Simulation summary

compound	symmetry	case	theory	remark	result	experiment
IrPt2Ni5Si4	P3m1	Ag substituting for Ni (next to 4 Ni, 3 Pt and 3 Si), 20% Ag	MS2	-	average DOS within approximately ±0.4 eV of the Fermi level 0.381 states/eV per atom	-
ordered SiAs₀.₅P₀.₅	Cm, no. 8	2D sheet, 1-layer-thick film	PET-OMat-S+D3(BJ) (machine-learned potential)	-	cleavage energy Ecl 0.30 J/m^2	-
TiMoCoAl₅	P4/mmm, no. 123	neutral Ti vacancy, 32-site supercell, all Δμ = 0 relative to the elemental phases	r²SCAN+rVV10	doubtful: it includes the strain energy of another functional's geometry	formation energy E_f 2.64 eV	-
ordered Sn₀.₇₅Ge₀.₂₅S₁.₅Se₀.₅	P1, no. 1	-	DFT (PBEsol)	-	incompressibility 14 GPa	-
AuCdSb(110) surface	F4̄3m, no. 216	9.4-Å-thick slab	DFT-LDA	-	average DOS within approximately ±0.2 eV of the Fermi level 0.282 states/eV per atom	-
zirconium silicon selenide (ZrSiSe)	P4/nmm, no. 129	-	DFT (PBEsol)	-	V/N 17.9 A^3/atom	volume 18.30 Å³/atom (diffraction)
Zr₂AlC MAX phase	P6₃/mmc, no. 194	-	DFT-LDA	-	unit cell dimension a 3.270 angstrom; length of lattice vector c 14.39 angstrom	a = 3.324, c = 14.571 Å (polycrystal, XRD)
Mo₃Re	P4/mmm, no. 123	-	DFT (PBEsol)	-	average DOS within approximately ±0.4 eV of the Fermi level 0.818 states/eV per atom	-
orthorhombic manganese monophosphide(001) surface	Pnma, no. 62	8.8-Å-thick slab	r2SCAN meta-GGA	-	average DOS within approximately ±0.2 eV of the Fermi level 0.594 states/eV per atom; spin polarization P close to the Fermi level -21.13 %; largest local magnetic moment (spin contribution) 3.099 μ_B	-
Nb₃In	Pm3̄n, no. 223	-	r2SCAN meta-GGA	-	ρ 8.743 g/cm³; average nearest-neighbor distance ⟨dNN⟩ 2.732 angstrom; unit cell dimension a 5.307 angstrom; mean interatomic distance between indium and its 12 nearest neighbouring atoms 2.967 angstrom	a = 5.303 Å (A15, high-pressure phase)
Pb₃ZrTiSnO₉	Pm, no. 6	-	LAK	doubtful	reciprocal of the direction-averaged inverse hole effective mass 0.845 m₀	-
MoSiO4	Cmmm	F substituting for O (next to 1 Si), 6.25% F	DFT (PBEsol)	doubtful: the cells may differ in a second way, such as a distortion that only some of them made, so their differences needn't come from the stated change	unit cell dimension a 6.355 angstrom; unit-cell edge length b 6.635 angstrom; length of lattice vector c 2.701 angstrom; mean dopant–nearest-neighbour distance 2.112 angstrom; change in average atomic volume 2.101 %	-
alpha-gallium(III) fluoride	-	-	DFT (PBE)	doubtful	average nearest-neighbor distance ⟨dNN⟩ 1.938 angstrom; mean interatomic distance between gallium and its 6 nearest neighbouring atoms 1.938 angstrom	-
K2AgBiSb2	P-4m2	neutral Ag vacancy, 24-atom cell	DFT (PBEsol)	doubtful	average DOS within approximately ±0.4 eV of the Fermi level 0.313 states/eV per atom	-
Ti₅V₃Si₈	Cmmm, no. 65	neutral Ti vacancy (site 1 of 3), simulation box of 32 atoms	r2SCAN meta-GGA	-	average DOS within approximately ±0.4 eV of the Fermi level 0.632 states/eV per atom	-
NbMnP(010) surface	Pnma, no. 62	7.1-Å-thick slab	r2SCAN meta-GGA	doubtful: it includes the strain energy of another functional's geometry	E_surf 2.21 J/m^2	-
SrSi2	P4132	-	r2SCAN meta-GGA	-	unit cell dimension a 6.541 angstrom	a = 6.535 Å (diffraction)
ScTaC₂(112̄0) surface	R3̄m, no. 166	9.6-Å-thick slab	DFT (PBEsol)	doubtful: it includes the strain energy of another functional's geometry	E_surf 3.44 J/m^2	-
Cd2TeSe	P-4m2	-	PET-MAD-S 1.6+D3(BJ) (machine-learned potential)	-	elastic-constant Debye temperature TD 162.8 K	-
diamond-cubic Ge	Fd-3m	-	MACE-MPA-0 (machine-learned potential)	-	incompressibility 73 GPa	bulk modulus 74 GPa (ultrasonic transit times to 6 GPa)
LiC	Immm, no. 71	Ca incorporated on the Li sublattice, on 1 of 16 sublattice sites	DFT (PBEsol)	doubtful	length of lattice vector c 5.499 angstrom	-
KBa₂Nb₃O₉	P3̄m1, no. 164	W incorporated on the Nb sublattice (site 2 of 2), 16.7% W substitution	DFT (PBEsol)	-	average DOS within approximately ±0.4 eV of the Fermi level 0.217 states/eV per atom	-
MoSeTe	C2/m	-	DFT-LDA	-	V/N 22.4 A^3/atom	-
Co₂PtNi₂(112̄0) surface	R3m, no. 160	3.9-Å-thick slab	r2SCAN meta-GGA	-	E_vac − EF 4.65 eV	-